{"compound": "Ni2Sc", "space_group": "Fd-3m, no. 227", "system": "point defect V(Sc)^{0}, 24-atom supercell", "method": "DFT-r2SCAN", "average displacement of first-nearest-neighbor atoms away from the defect site [angstrom]": -0.059, "displacement d_max of the most displaced host atom [angstrom]": 0.485}
{"compound": "TiZrHfN3", "space_group": "Imm2, no. 44", "system": "(010)-oriented surface, 6.7 Å thick film", "method": "DFT-PBEsol", "DOS near EF (about ±0.2 eV) [states/eV per atom]": 0.346}
{"compound": "ordered Cd0.5Zn0.5Se", "space_group": "P3m1, no. 156", "system": "(11-20)-oriented surface, 4.1 Å thick film", "method": "DFT-PBEsol", "computed band gap [eV]": 2.4, "lab value": "bulk Cd0.5Zn0.5Se (alloy, F-43m): band gap 2.1 eV (experimental value quoted from Adachi's 2009 compilation)"}
{"compound": "In2Ga3N5", "space_group": "R3m", "system": "neutral N vacancy (site 5 of 5), 30-atom cell", "method": "DFT-PBEsol", "remark": "doubtful", "net magnetic moment of the simulation cell (spin only) [Bohr magnetons]": 0.123, "largest single-site spin moment (m_max) [Bohr magnetons]": 0.010}
{"compound": "PtTiSi", "space_group": "Pnma, no. 62", "system": "(010)-oriented surface, 9.5 Å thick film", "method": "HSEsol", "computed band gap [eV]": 0.0}
{"compound": "MoTaS2Se2", "space_group": "P3m1, no. 156", "system": "point defect I(S) (next to 3 Ta), 1 in every 8 substituted", "method": "PBE+D3(BJ)", "DOS near EF (about ±0.4 eV) [states/eV per atom]": 0.258}
{"compound": "Cs4MnCoS4", "space_group": "I222", "method": "DFT-PBE", "remark": "doubtful", "hole effective mass mh* harmonically averaged over directions [mₑ]": 2.934, "ΔH_mix relative to Cs2MnS2 (Ibam) and Cs2CoS2 (Ibam) [meV atom⁻¹]": 9.682}
{"compound": "WMo3S8", "space_group": "Imm2", "method": "DFT-PBE", "computed max. energy gap near EF [eV]": 0.809, "computed HOMO-LUMO energy gap ΔEHL [eV]": 0.809}